First-principles data

## Sr2Ag3In [Cm]
GGA-PBEsol results
polycrystalline longitudinal sound velocity: 3.230 km s⁻¹
transverse sound velocity v_t of the polycrystalline aggregate: 1.569 km s⁻¹
elastic Debye temperature θ_D: 178.3 K

## CaYIr2Ga [Imm2]
HISS results
V/N: 20.1 Å^3/atom

## GaAlNP [R3m], +1% biaxial strain in the (0001) plane, other dimensions held
GGA-PBEsol results
theoretical band-gap energy: 0.00 eV

## In2Al2N3As [Cmm2], on the lattice of Ga2Al2N3As
GGA-PBEsol results
lowest zone-center optical phonon frequency (negative if imaginary): 80.35 cm-1

## Y4AlGa3O12 [P-1]
GGA-PBEsol results
Hill-averaged shear modulus G_H: 93.83 GPa
Young's modulus (Voigt–Reuss–Hill average): 242.7 GPa
maximum zone-centre vibrational frequency of the computational cell: 668.8 cm-1
energy of mixing ΔE_mix (reference states: YGaO3 and YAlO3, both in space group Pnma): 3.895 meV/atom
isotropic Poisson ratio (VRH): 0.293
polycrystalline longitudinal sound velocity: 7.277 km s⁻¹

## rock salt InN [Fm-3m], -1% uniaxial strain along [111]
PET-OMAD-S (machine-learned potential) results
V/N: 12.5 Å^3/atom
measured: unstrained InN (P63mc): volume 15.39 Å³/atom (diffraction)

## CdGeAsSb [Cc], +1% biaxial strain in the (100) plane
r²SCAN results
V/N: 28.7 Å^3/atom

## HgGa4Sb4S [R3m], on the lattice of HgIn4Sb4S
GGA-PBEsol results
⟨d_NN⟩: 2.700 Å
⟨d_NN⟩ (Ga site, 4-fold coordination): 2.760 Å

## AlB2-type TiB2 [P6/mmm], +2.4% biaxial strain in the (10-10) plane
AM05 results
lowest zone-center optical phonon frequency (negative if imaginary): 483.6 cm-1

## Y3Co2Ga [P4/mmm], -0.75% biaxial strain in the (001) plane
r²SCAN results
mean density of states in a window of roughly ±0.2 eV centred on E_F: 0.488 states/eV per atom
spin polarization near the Fermi level: -3.01 %
highest spin moment of any atom: 1.458 Bohr magnetons
energy difference ΔE with respect to the unstrained lattice: 1.170 meV/atom
mean in-plane stress (negative in compression): -1.061 GPa

## InGa3P3As [Amm2], -1% uniaxial strain along [001]
GFN1-xTB (tight binding) results
energy difference ΔE with respect to the unstrained lattice: 0.456 meV/atom
axial stress under uniaxial loading (tensile positive): -0.611 GPa

## LiNbIrTl [F-43m]
BLYP results
heat of formation: -0.14 eV atom⁻¹

## PtAg2CuAl4 [P3m1]
r²SCAN results
heat of formation: -0.33 eV atom⁻¹

## LiMgLaPd2 [I-4m2]
HSE results
lowest zone-center optical phonon frequency (negative if imaginary): 80.86 cm-1

## VPb2I6 [C2/m]
rVV10 results
B_0: 18 GPa

## Hf2AuC [R3m], on the lattice of Nb2AuC
r²SCAN+SOC results
mean density of states in a window of roughly ±0.2 eV centred on E_F: 0.794 states/eV per atom
⟨v_F⟩: 3.048 10⁵ m/s

## rhombohedral Sb2Te3 [R-3m]
vdW-DF2 results
remark: without LO-TO splitting
ω_max(Γ): 147 cm-1
measured: highest zone-centre phonon 165 cm⁻¹ (rhombohedral, Raman spectroscopy)

## CaNiGe [P4/nmm]
GGA-PBEsol results
remark: without LO-TO splitting
ω_max(Γ): 234 cm-1

## GeHfO3 [R3m]
WC results
hole conductivity effective mass (directional harmonic mean): 1.414 m₀

## Pb2CdSnSe4 [R3m], +1.6% uniaxial strain along [0001]
SCAN+rVV10 results
V/N: 27.0 Å^3/atom

## TiZr2Al [I4/mmm]
GGA-PBEsol results
electrical resistivity at 300 K: 43.4 μΩ cm

## delta-GaSe
r²SCAN+D3(BJ) results
remark: without LO-TO splitting
ω_max(Γ): 311 cm-1
measured: GaSe (ε, P-6m2): highest zone-centre phonon 308 cm⁻¹ (298 K, A1' mode, Raman)

## Ge4SSeTe2 [R3m], -1.5% biaxial strain in the (0001) plane
HSE results
theoretical lowest direct band-gap energy E_dir: 1.046 eV

## Y2Ga2AlN5 [R-3m]
HSE results
theoretical lowest direct band-gap energy E_dir: 2.653 eV

## PtGaGe [F-43m]
r²SCAN results
unit cell dimension a: 5.966 Å
volumetric mass density: 10.55 g/cm³
⟨d_NN⟩: 2.583 Å
mean interatomic distance between gallium and its 4 nearest neighbouring atoms: 2.583 Å

## Cu2Zn3 [R-3m]
HSE results
V/N: 13.3 Å^3/atom

## CsRbOsO2F4 [Cm], -3% biaxial strain in the (001) plane
GGA-PBEsol results
remark: doubtful
static ε_r: 8.5

## InGa2S2Se [Cm]
r²SCAN+rVV10+SOC results
V/N: 24.8 Å^3/atom

## w-AlN
DFT-LDA results
V/N: 10.2 Å^3/atom
measured: volume 10.43 Å³/atom (diffraction)

## C16 Zr2Ni [I4/mcm], +0.75% uniaxial strain along [110]
EAM (force field) results
energy difference ΔE with respect to the unstrained lattice: 0.409 meV/atom
axial stress under uniaxial loading (tensile positive): 0.978 GPa

## Mn2NiMoO6 [R3]
GGA-PBEsol results
V/N: 9.7 Å^3/atom

## W7Ag [C2/m]
SevenNet-0 (machine-learned potential) results
heat of formation: 0.24 eV atom⁻¹